Calculated properties

With DFT (PBEsol), we obtain for TaW₂CN₂ [P3m1] (at p = 2 GPa) an atomic volume of 12 Å³/atom.
With DFT-LDA, we obtain for galena (PbS) (biaxial ε_∥ = +0.5%, (001) plane) an atomic volume of 25 Å³/atom. When unstrained PbS (Fm-3m) is measured, the volume is 26.15 Å³/atom (diffraction).